Computed values

Crystal & Symmetry & Case & lab value & Theory & Remark & Result \\
\hline
O$_{8}$Si$_{3}$Ti & C2/m, #12 & - & - & DFT-PBE & - & hole effective mass m$_{h}$* harmonically averaged over directions 1.510 m0 \\
WP2 & Pa-3 & - & - & optB86b-vdW & doubtful: it includes the strain energy of another functional's geometry & ΔE$_{f}$ 0.37 eV/atom \\
high-temperature tetragonal niobium oxide phosphate & - & -3% (001) biaxial strain & - & HSE06@PBE & - & calculated E$_{g}$^dir 5.777 eV \\
WMoO$_{6}$ (tungsten molybdenum oxide) & Fm$\bar{3}$m, #225 & uniaxial strain ∥ [111]: +0.5% & - & DFT-PBE & - & average volume per atom 14.0 A^3/atom \\
GeSSe & P3m1, #156 & - & - & PET-MAD-S 1.6+D3(BJ) (machine-learned potential) & - & compression modulus 41 GPa \\
Ag$_{2}$CoMnO$_{4}$ (silver cobalt manganese oxide) & I$\bar{4}$m2, #119 & - & - & LAK & - & net magnetization 0.95 Bohr magnetons per atom \\
Br$_{3}$Cs$_{2}$F$_{3}$In$_{2}$ & R3m, #160 & - & - & PET-MAD-S 1.6 (machine-learned potential) & - & lowest zone-center optical phonon frequency (negative if imaginary) -36.08 cm⁻¹ \\
FeB-type manganese monoboride & Pnma, #62 & ε$_{biax}$ = +4.5% in the (001) plane, all other strains zero & unstrained MnB (Pnma): saturation moment per atom = 0.97 μB (0 K) & DFT-PBEsol & - & net magnetization 0.96 Bohr magnetons per atom \\
Pd-Au-Cu-Sn compound PdAu$_{4}$Cu$_{3}$Sn$_{4}$ & C2/m, #12 & under 1.5 GPa pressure & - & DFT-PBEsol & - & average volume per atom 17.9 A^3/atom \\
Au-Ag-In compound AuAg$_{9}$In$_{2}$ & Cmmm, #65 & +1.2% (001) biaxial strain & - & DFT-PBE & - & average volume per atom 18.7 A^3/atom \\
titanium nitride fluoride & F$\bar{4}$3m, #216 & - & - & GW (G0W0 from PBE) & - & calculated E$_{g}$^dir 3.364 eV \\
Ti-Mn-Ir compound Ti$_{2}$MnIr & P4/mmm, #123 & - & - & DFT-PBE & without LO-TO splitting & highest phonon wavenumber at q = 0 (without LO–TO splitting) 380 cm⁻¹ \\
kalsilite (AlKO$_{4}$Si) & P6$_{3}$, #173 & - & volume = 14.35 Å³/atom (diffraction) & DFT-PBE & - & average volume per atom 15.0 A^3/atom \\
ZrSn$_{3}$S$_{8}$ (zirconium tin sulfide) & R$\bar{3}$m, #166 & uniaxial strain ∥ [0001]: -0.8% & - & r2SCAN+D3(BJ)-ATM & - & average electron effective mass 0.43 m0 \\
lithium aluminum telluride & R$\bar{3}$m, #166 & - & - & SevenNet-l3i5 (machine-learned potential) & - & average volume per atom 24.9 A^3/atom \\
C$_{2}$N$_{3}$Zr$_{5}$ & C2/m, #12 & - & - & PET-OMat-S (machine-learned potential) & - & average volume per atom 12.5 A^3/atom \\
K$_{2}$CuCl$_{4}$ (potassium copper chloride) & P4/mmm, #123 & at the lattice parameters of K$_{2}$PdCl$_{4}$ & - & r2SCAN+rVV10 & doubtful & hole effective mass m$_{h}$* harmonically averaged over directions 1.760 m0 \\
CoZn$_{5}$O$_{6}$ (cobalt zinc oxide) & P3m1, #156 & +1% (0001) biaxial strain & - & SevenNet-l3i5 (machine-learned potential) & - & average volume per atom 12.5 A^3/atom \\
LiBiS$_{3}$ (lithium bismuth sulfide) & R$\bar{3}$c, #167 & - & - & PBEsol+D3 & - & calculated band gap 0.00 eV \\
TaNbN$_{2}$ (tantalum niobium nitride) & P$\bar{6}$m2, #187 & under 3 GPa pressure & - & DFT-PBE & - & average volume per atom 10.6 A^3/atom \\
Pd4SiGe3 & Pm & - & - & DFT-PBEsol & - & average volume per atom 15.5 A^3/atom \\
KCoO$_{2}$ (potassium cobalt oxide) & Cmme, #67 & ε$_{biax}$ = +3% in the (001) plane, all other strains zero & - & DFT (LDA) & doubtful & hole effective mass m$_{h}$* harmonically averaged over directions 9.194 m0 \\
C$_{8}$GeSi$_{7}$ & P3m1, #156 & - & - & PET-OMat-S (machine-learned potential) & - & compression modulus 203 GPa \\
Li$_{4}$BaN$_{2}$ (lithium barium nitride) & I4$_{1}$/amd, #141 & -0.5% (110) biaxial strain & - & DFT-PBEsol & - & strain energy 0.282 meV atom⁻¹; avg. in-plane stress (+ = tension) -0.440 GPa \\